Q: What does DFT (PBEsol) give for Na2TlPO4 (space group I-42m)?
A: The cell volume per atom is 14 A^3/atom.

Task: estimate the vdW-DF-cx result for Hf2SnS4Se2 (space group P-3m1).
Answer: cell volume per atom 23 A^3/atom

Q: What does r2SCAN meta-GGA give for Sc6TaSbO2 (space group Fm-3m)?
A: The lowest zone-centre optic mode frequency (negative when imaginary) is 72.46 cm⁻¹.

Task: estimate the HSE06 hybrid DFT result for LaYPdZn (space group Amm2).
Answer: cell volume per atom 25 A^3/atom

Task: estimate the DFT (PBEsol) result for double perovskite barium zinc tungstate (remark: without LO-TO splitting).
Answer: ω_max(Γ) 810 cm⁻¹
In the lab, Ba2ZnWO6 (Fm-3m) shows a highest zone-centre phonon of 822 cm⁻¹ (powder, Raman).

Q: What does HSE06 hybrid DFT give for Rb2BaPtO4 (space group I-4m2) (on the lattice of K2BaPtO4) (remark: doubtful)?
A: The calculated band gap is 0.5 eV.

Task: estimate the vdW-DF-cx result for SrCdIn (space group C2/m).
Answer: enthalpy of formation -0.5 eV/atom

Q: What does DFT (PBEsol) give for RbC2O2 (space group C2/m)?
A: The density is 2.822 g cm⁻³, the mean distance to the closest neighbouring atom is 1.573 Å, the a-axis lattice constant is 11.06 Å, the unit-cell edge length b is 6.875 Å, the c lattice constant is 4.382 Å and the lattice angle β of the conventional cell is 90.77 degrees.
Experimentally, it has a = 10.791, b = 6.849, c = 4.452 Å (295 K, X-ray powder diffraction, on the paper's own axes).

Q: What does OFR2 give for Mg2GeO4 (space group I-42m)?
A: The cell volume per atom is 13 A^3/atom.
In the lab, Mg2GeO4 (Fd-3m) shows a volume of 10.01 Å³/atom (diffraction).

Q: What does r2SCAN meta-GGA give for CdHgSe2 (space group R3m) (remark: doubtful)?
A: The mean phonon thermal conductivity κ_ph at a temperature of 300 K is 1.327 W/(m·K), the lattice thermal conductivity κ_L along c at room temperature is 1.133 W/(m·K) and the average lattice thermal conductivity of the isotopically pure crystal at room temperature is 1.334 W/(m·K).

Task: estimate the DFT (PBEsol) result for AgHg2GaS4 (space group I-42m) (+1% biaxial strain in the (001) plane).
Answer: lowest zone-centre optic mode frequency (negative when imaginary) 28.53 cm⁻¹

Q: What does PET-MAD-S 1.6+D3(BJ) (machine-learned potential) give for NaAgS (space group F-43m) (remark: without LO-TO splitting)?
A: The ω_max(Γ) is 246 cm⁻¹.